Relaxed structures from a DFT study of Ru on In's site in In2O3 (Ia-3); S6-symmetric In site

They can include metastable forms, forms that only their symmetry keeps from distorting, and reference structures, such as a clean host or a free molecule. Many lattices were held, and may come from another functional.

A supercell with the defect (31 In, 48 O and 1 Ru atoms, charge +2, net moment 3 μB), relaxed in r2SCAN:
80
Lattice="0 0 -10.1756 0 10.1756 0 10.1756 0 0" pbc="T T T"
In 7.623 2.2 -10.167
In 2.55 2.898 -10.139
O 8.869 8.921 -9.366
O 3.692 1.357 -9.218
O 6.528 3.751 -9.2
O 1.416 6.493 -9.201
O 9.366 1.306 -8.921
O 1.255 9.366 -8.869
O 6.493 0.975 -8.76
O 0.958 3.692 -8.818
O 8.821 6.121 -8.771
O 6.056 6.54 -8.846
O 4.055 8.771 -8.821
O 3.74 4.128 -8.739
In 5.101 2.567 -7.964
In 0.008 7.622 -7.975
In 2.898 0.036 -7.626
In 2.211 5.1 -7.608
In 7.29 5.11 -7.63
In 7.975 10.167 -7.622
In 0.036 2.55 -7.278
In 5.065 7.63 -7.29
O 1.357 0.958 -6.483
O 8.846 4.119 -6.54
O 3.742 6.069 -6.504
O 9.201 8.76 -6.493
O 6.425 9.2 -6.528
O 4.128 1.436 -6.436
O 6.069 3.671 -6.434
O 0.975 6.528 -6.425
O 8.771 1.354 -6.121
O 6.504 6.434 -6.069
O 3.636 8.846 -6.056
O 1.436 3.74 -6.047
In 0 0 -5.088
In 5.088 0 -5.088
In 2.567 2.211 -5.075
In 7.63 2.886 -5.11
In 0 5.088 -5.088
In 5.088 5.088 -5.088
In 2.546 7.29 -5.065
In 7.609 7.964 -5.101
O 6.54 1.33 -4.119
O 3.671 3.742 -4.106
O 8.739 6.436 -4.128
O 1.405 8.821 -4.054
O 9.201 3.648 -3.751
O 0.975 1.416 -3.683
O 6.434 4.106 -3.671
O 4.106 6.504 -3.742
O 6.048 8.739 -3.739
O 8.819 9.218 -3.692
O 3.751 0.975 -3.647
O 1.33 6.056 -3.636
In 5.11 2.546 -2.886
In 10.14 7.626 -2.898
In 2.2 0.008 -2.553
In 7.964 5.075 -2.567
In 2.886 5.065 -2.546
In 7.278 10.14 -2.55
In 10.167 2.553 -2.2
In 5.075 7.609 -2.211
O 6.121 1.405 -1.354
O 1.354 4.054 -1.405
O 6.436 6.047 -1.436
O 9.218 6.483 -1.357
O 3.683 9.201 -1.416
O 8.921 0.81 -1.306
O 4.12 3.636 -1.33
O 0.81 8.869 -1.254
O 8.76 3.683 -0.974
O 3.648 6.425 -0.975
O 6.484 8.818 -0.958
O 1.306 1.255 -0.809
Ru 0 0 0
In 5.088 0 0
In 0 5.088 0
In 5.088 5.088 0
In 7.626 7.278 -0.036
In 2.553 7.975 -0.008

A supercell with the defect (63 In, 96 O and 1 Ru atoms, charge +2, net moment 3 μB), relaxed in r2SCAN:
160
Lattice="-10.1756 -10.1756 0 -10.1756 0 -10.1756 0 -10.1756 -10.1756" pbc="T T T"
O -11.477 -11.432 -19.538
O -14.281 -13.822 -19.018
O -16.609 -16.229 -18.914
In -13.061 -15.251 -17.811
In -12.373 -10.189 -17.797
In -15.273 -12.725 -17.463
In -10.139 -7.632 -17.451
O -16.609 -14.286 -16.683
O -11.148 -11.597 -16.676
O -13.916 -11.153 -16.696
O -8.824 -9.221 -16.694
O -16.23 -18.913 -16.609
O -14.286 -16.683 -16.608
O -11.587 -8.828 -16.298
O -18.913 -16.609 -16.229
O -13.841 -13.918 -16.239
In -12.725 -17.463 -15.273
In -15.265 -15.265 -15.265
In -17.811 -13.061 -15.25
In -12.732 -12.385 -15.264
In -10.168 -10.179 -15.266
In -7.62 -7.973 -15.25
O -13.822 -19.017 -14.28
O -16.683 -16.609 -14.286
O -11.6 -13.917 -14.299
O -8.756 -11.526 -14.295
O -13.827 -8.836 -14.308
O -11.153 -16.696 -13.916
O -16.239 -13.841 -13.918
O -14.299 -11.6 -13.917
O -11.525 -11.148 -13.874
O -9.203 -8.754 -13.926
O -11.144 -6.522 -13.929
O -13.918 -16.239 -13.841
O -19.018 -14.28 -13.822
O -8.836 -14.308 -13.827
O -6.422 -9.207 -13.829
In -15.251 -17.811 -13.062
In -10.175 -12.726 -13.062
In -17.463 -15.273 -12.725
In -12.385 -15.263 -12.732
In -13.062 -10.175 -12.726
In -7.974 -10.18 -12.717
In -2.9 -10.212 -12.719
In -12.378 -5.101 -12.731
In -10.189 -17.796 -12.373
In -15.264 -12.732 -12.385
In -5.101 -12.732 -12.378
In -10.172 -7.634 -12.377
O -8.827 -16.298 -11.587
O -13.917 -14.299 -11.6
O -16.676 -11.148 -11.596
O -6.425 -11.148 -11.597
O -11.521 -9.208 -11.607
O -8.825 -6.056 -11.595
O -11.431 -19.538 -11.477
O -11.149 -13.874 -11.525
O -9.208 -11.607 -11.521
O -14.295 -8.756 -11.526
O -4.053 -8.765 -11.524
O -6.043 -6.524 -11.516
O -11.131 -3.658 -11.528
O -19.538 -11.477 -11.431
O -16.696 -13.916 -11.153
O -11.596 -16.676 -11.148
O -6.522 -13.929 -11.144
O -13.874 -11.525 -11.148
O -3.657 -11.528 -11.131
O -8.745 -8.831 -11.143
O -11.597 -6.425 -11.148
In -10.179 -15.266 -10.168
In -12.727 -13.062 -10.175
In -17.797 -12.373 -10.189
In -7.634 -12.378 -10.172
In -15.267 -10.168 -10.179
In -10.176 -10.176 -10.176
In -5.085 -10.184 -10.172
In -12.717 -7.974 -10.18
In -2.555 -7.979 -10.162
In -7.625 -7.289 -10.176
In -10.172 -5.085 -10.184
In -5.088 -5.088 -10.176
In -12.719 -2.9 -10.212
In -7.632 -17.451 -10.139
O -8.754 -13.926 -9.203
O -11.607 -11.521 -9.208
O -16.694 -8.824 -9.221
O -6.478 -8.826 -9.203
O -13.829 -6.422 -9.207
O -3.655 -6.435 -9.198
O -8.755 -3.675 -9.203
O -0.813 -8.875 -8.92
O -8.92 -0.814 -8.874
O -9.221 -16.694 -8.824
O -11.526 -14.295 -8.756
O -14.308 -13.827 -8.836
O -16.297 -11.587 -8.827
O -6.056 -11.595 -8.825
O -13.926 -9.203 -8.754
O -3.675 -9.203 -8.755
O -11.143 -8.745 -8.831
O -9.203 -6.478 -8.826
O -6.434 -6.053 -8.752
O -11.524 -4.053 -8.764
O -8.83 -11.143 -8.744
In -10.18 -12.717 -7.974
In -15.25 -7.62 -7.973
In -5.088 -7.62 -7.966
In -10.162 -2.555 -7.979
In -7.973 -15.25 -7.62
In -12.378 -10.171 -7.634
In -7.289 -10.176 -7.625
In -17.451 -10.139 -7.632
In -7.966 -5.088 -7.62
In -2.888 -5.078 -7.627
In -10.176 -7.625 -7.289
In -5.101 -2.54 -7.29
O -13.929 -11.144 -6.522
O -8.826 -9.203 -6.477
O -1.334 -6.071 -6.529
O -11.515 -6.043 -6.524
O -6.433 -4.112 -6.511
O -9.208 -13.829 -6.422
O -11.148 -11.597 -6.425
O -6.053 -8.752 -6.435
O -4.112 -6.51 -6.433
O -9.199 -3.655 -6.435
O -11.595 -8.825 -6.056
O -8.751 -6.434 -6.053
O -3.668 -3.743 -6.065
O -6.529 -1.334 -6.071
O -6.524 -11.516 -6.043
In -12.731 -12.378 -5.101
In -10.184 -10.172 -5.085
In -5.088 -10.176 -5.088
In -7.62 -7.966 -5.088
In -2.54 -7.29 -5.101
In -10.176 -5.088 -5.088
In -5.086 -5.086 -5.086
In 0 -5.088 -5.088
In -7.627 -2.888 -5.078
In -5.088 0 -5.088
O -8.765 -11.524 -4.053
O -6.51 -6.433 -4.112
O -1.438 -3.742 -4.122
O -11.528 -11.13 -3.658
O -6.436 -9.198 -3.655
O -9.204 -8.755 -3.675
O -3.743 -6.065 -3.668
O -6.066 -3.669 -3.743
O -4.122 -1.438 -3.742
In -10.212 -12.719 -2.9
In -5.078 -7.626 -2.888
In -7.979 -10.162 -2.554
In -7.29 -5.101 -2.54
O -3.742 -4.122 -1.438
O -6.071 -6.53 -1.334
O -8.874 -8.92 -0.814
In -5.088 -5.088 0
Ru 0 0 0

A supercell with the defect (31 In, 48 O and 1 Ru atoms, charge +2, net moment 3 μB), relaxed in HSE06:
80
Lattice="0 0 -10.1514 0 10.1514 0 10.1514 0 0" pbc="T T T"
In 7.603 2.192 -10.146
In 2.545 2.893 -10.112
O 8.856 8.905 -9.351
O 3.687 1.356 -9.194
O 6.512 3.74 -9.177
O 1.41 6.482 -9.178
O 9.351 1.296 -8.905
O 1.247 9.351 -8.855
O 0.957 3.687 -8.795
O 8.798 6.11 -8.753
O 6.043 6.523 -8.824
O 4.041 8.753 -8.798
O 6.482 0.973 -8.741
O 3.73 4.118 -8.719
In 0.006 7.603 -7.959
In 5.09 2.562 -7.946
In 2.893 0.039 -7.606
In 2.205 5.09 -7.589
In 7.271 5.098 -7.612
In 7.959 10.146 -7.603
In 0.039 2.545 -7.258
In 5.053 7.612 -7.271
O 1.356 0.957 -6.464
O 8.824 4.109 -6.523
O 3.732 6.057 -6.488
O 9.178 8.741 -6.482
O 6.411 9.177 -6.512
O 4.118 1.432 -6.421
O 6.057 3.664 -6.419
O 0.975 6.512 -6.411
O 8.753 1.353 -6.11
O 6.488 6.419 -6.057
O 1.432 3.73 -6.034
O 3.628 8.824 -6.043
In 0 0 -5.076
In 5.076 0 -5.076
In 2.562 2.205 -5.062
In 7.612 2.88 -5.098
In 0 5.076 -5.076
In 5.076 5.076 -5.076
In 2.54 7.271 -5.053
In 7.589 7.946 -5.09
O 6.523 1.327 -4.108
O 3.664 3.732 -4.094
O 8.719 6.422 -4.118
O 1.398 8.798 -4.041
O 0.973 1.41 -3.669
O 9.177 3.64 -3.74
O 6.419 4.094 -3.664
O 4.094 6.488 -3.732
O 6.034 8.719 -3.73
O 8.795 9.194 -3.687
O 3.74 0.975 -3.64
O 1.327 6.043 -3.628
In 5.098 2.54 -2.88
In 10.112 7.606 -2.893
In 7.946 5.062 -2.562
In 2.192 0.006 -2.549
In 2.88 5.053 -2.54
In 7.258 10.112 -2.545
In 10.146 2.549 -2.192
In 5.062 7.59 -2.205
O 6.11 1.398 -1.353
O 1.353 4.041 -1.398
O 6.421 6.034 -1.432
O 9.194 6.464 -1.356
O 3.669 9.178 -1.41
O 8.905 0.8 -1.296
O 4.109 3.628 -1.327
O 0.8 8.855 -1.247
O 8.741 3.669 -0.973
O 3.64 6.411 -0.975
O 6.464 8.795 -0.957
O 1.296 1.247 -0.8
Ru 0 0 0
In 5.076 0 0
In 0 5.076 0
In 5.076 5.076 0
In 7.606 7.258 -0.039
In 2.549 7.959 -0.006

A supercell with the defect (31 In, 48 O and 1 Ru atoms, charge +2, net moment 3 μB), relaxed in PBEsol:
80
Lattice="0 0 -10.1698 0 10.1698 0 10.1698 0 0" pbc="T T T"
In 7.622 2.195 -10.16
In 2.547 2.895 -10.135
O 8.868 8.92 -9.364
O 3.691 1.356 -9.211
O 6.522 3.747 -9.194
O 1.415 6.488 -9.196
O 9.364 1.302 -8.92
O 1.25 9.364 -8.868
O 6.488 0.974 -8.755
O 0.958 3.691 -8.813
O 8.818 6.119 -8.767
O 6.055 6.533 -8.84
O 4.051 8.767 -8.818
O 3.736 4.124 -8.736
In 5.097 2.566 -7.962
In 0.01 7.622 -7.975
In 2.895 0.035 -7.623
In 2.208 5.097 -7.604
In 7.285 5.107 -7.626
In 7.975 10.16 -7.622
In 0.035 2.547 -7.275
In 5.063 7.626 -7.285
O 1.356 0.958 -6.478
O 8.84 4.114 -6.533
O 3.739 6.067 -6.499
O 9.196 8.755 -6.488
O 6.423 9.194 -6.522
O 4.124 1.433 -6.433
O 6.067 3.671 -6.43
O 0.975 6.522 -6.423
O 8.767 1.352 -6.119
O 6.499 6.43 -6.067
O 3.636 8.84 -6.055
O 1.433 3.736 -6.046
In 0 0 -5.085
In 5.085 0 -5.085
In 2.566 2.208 -5.073
In 7.626 2.885 -5.107
In 0 5.085 -5.085
In 5.085 5.085 -5.085
In 2.544 7.285 -5.063
In 7.604 7.962 -5.097
O 6.533 1.33 -4.114
O 3.671 3.739 -4.103
O 8.736 6.433 -4.124
O 1.403 8.818 -4.051
O 0.974 1.415 -3.681
O 9.194 3.647 -3.747
O 6.43 4.103 -3.671
O 4.103 6.499 -3.739
O 6.046 8.736 -3.736
O 8.813 9.211 -3.691
O 3.747 0.975 -3.647
O 1.33 6.055 -3.636
In 5.107 2.544 -2.885
In 10.135 7.623 -2.895
In 7.962 5.073 -2.566
In 2.195 0.01 -2.548
In 2.885 5.063 -2.544
In 7.275 10.135 -2.547
In 10.16 2.548 -2.195
In 5.073 7.604 -2.208
O 6.119 1.403 -1.352
O 1.352 4.051 -1.403
O 6.433 6.046 -1.433
O 9.211 6.478 -1.356
O 3.681 9.196 -1.415
O 8.92 0.806 -1.302
O 4.114 3.636 -1.33
O 0.806 8.868 -1.25
O 8.755 3.682 -0.974
O 3.647 6.423 -0.975
O 6.478 8.813 -0.958
O 1.302 1.25 -0.806
Ru 0 0 0
In 5.085 0 0
In 0 5.085 0
In 5.085 5.085 0
In 7.623 7.275 -0.035
In 2.548 7.975 -0.01
